DFT results

Compound; Space group; System; Method; Remark; Result; measured
L21 Ni₂ZnGe; -; at 6 GPa; DFT (PBEsol); -; mean atomic volume 11.4 A^3/atom; -
SrPbTi₂O₆; P4/mmm; (001) plane strained biaxially by -1%; r2SCAN meta-GGA; -; strain perpendicular to the (001) plane 0.738 %; -
Ti3NbB4; Pm; -3.6% biaxial strain in the (010) plane; DFT (PBE); -; "distance from Nb to its farthest first-shell neighbor 2.453 Å; strain perpendicular to the (010) plane 1.503 %"; -
Hg₂Zn₂S₃Se; P3m1; -; DFT (PBEsol); doubtful; cell parameter along the c axis 13.26 Å; -
InAlPAs; Pmm2; +1.5% biaxial strain in the (001) plane, other dimensions held; DFT (PBEsol); -; "nearest-neighbor distance averaged over all atoms 2.477 Å; shortest As–X distance (X in the first shell) 2.486 Å; distance from As to its farthest first-shell neighbor 2.624 Å"; -
Ag₂Mn₂AsSb; P4mm; -; PET-OMat-S (machine-learned potential); -; formation energy per atom 0.14 eV atom⁻¹; -
MnCoPtNi; Pmmm; -; MACE-MPA-0 (machine-learned potential); -; mean atomic volume 12.9 A^3/atom; -
rhombohedral aluminium fluoride; -; -; DFT-LDA; -; mean atomic volume 10.2 A^3/atom; volume = 10.90 Å³/atom (diffraction)
cubic perovskite STO; -; -; r2SCAN meta-GGA; -; calculated E_gap 2.28 eV; band gap = 3.2 eV (powder, photoelectrochemical photocurrent spectrum)
SnSi₅C₆; Cm; uniaxial [001] strain of -0.75%; GFN1-xTB (tight binding); -; mean atomic volume 11.5 A^3/atom; -
Ti; P6/mmm; at 6 GPa; DFT (PBE); -; "density of electronic states g(E) within roughly 0.2 eV on either side of the Fermi level 0.955 states/eV per atom; direction-averaged Drude plasma frequency 3.323 eV; free-carrier plasma energy in the ab plane 3.291 eV; free-carrier plasma energy in the c direction 3.386 eV; product of resistivity and electron mean free path, averaged over directions 13.47 10⁻¹⁶ Ω m²; resistivity–mean free path product in the basal plane 13.19 10⁻¹⁶ Ω m²"; Ti (P63/mmc) at ambient pressure: plasma energy = 2.52 eV (Drude fit by eye to infrared optical constants)
InGa2AlAs4; Cm; -; WC; doubtful: it includes the strain energy of another functional's geometry; formation energy per atom -0.31 eV atom⁻¹; -
Cd₄Hg₂STe₅; P3m1; -; DFT (PBE); doubtful; "elastic stiffness coefficient c44 11.28 GPa; Poisson's ratio (Hill) 0.358; longitudinal wave velocity of the polycrystalline aggregate 2.906 km s⁻¹; vt (polycrystal) 1.367 km s⁻¹; Debye temperature derived from elastic moduli 140.4 K"; -
MnPSe3; R-3; -; DFT-LDA; not the ground state; mean atomic volume 21.2 A^3/atom; -
Mn₇Co₅O₁₆; C2; -; PBE+U; -; "unit-cell edge length a 8.715 Å; lattice parameter b 8.203 Å; cell parameter along the c axis 8.374 Å; cell angle beta (conventional cell) 90.00 deg"; -
CsKO; F-43m; (111) plane strained biaxially by +0.8%; DFT (PBE); -; "elastic strain energy -0.155 meV/atom; average in-plane normal stress (+ tensile, − compressive) -0.109 GPa"; -
osbornite (titanium mononitride); -; -; revPBE; -; "density of electronic states g(E) within roughly 0.2 eV on either side of the Fermi level 0.407 states/eV per atom; mean magnitude of the group velocity on the Fermi surface 7.267 10⁵ m/s"; -
IrPtGeSi; P2₁/m; -; DFT (PBEsol); -; density of electronic states g(E) within roughly 0.2 eV on either side of the Fermi level 0.153 states/eV per atom; -
HgZnS2; P3m1; -1% biaxial strain in the (0001) plane; Stillinger-Weber (force field); -; mean atomic volume 22.1 A^3/atom; -
ordered W₀.₅Mo₀.₅S₂; -; 2D sheet, lattice parameters set to WMoSe₄ values; HSE06@PBE; -; EA 4.41 eV; -
Zn₆S₅Se; P3m1; (0001) plane strained biaxially by -1%; HSE06@PBE; -; calculated minimum direct band gap 2.725 eV; -
NbMoN₂; Pmm2; -; rSCAN; -; density of electronic states g(E) within roughly 0.2 eV on either side of the Fermi level 0.382 states/eV per atom; -
LuScTe₂; R-3m; -; DFT (PBEsol); -; "theoretical density 7.734 g/cm^3; nearest-neighbor distance averaged over all atoms 2.928 Å; unit-cell edge length a 4.160 Å; cell parameter along the c axis 20.42 Å; average nearest-neighbor distance at the 6-coordinate Lu site 2.975 Å"; -
vanadium; Im-3m; -; revPBE; -; mean atomic volume 13.8 A^3/atom; volume = 13.85 Å³/atom (300 K, diffraction)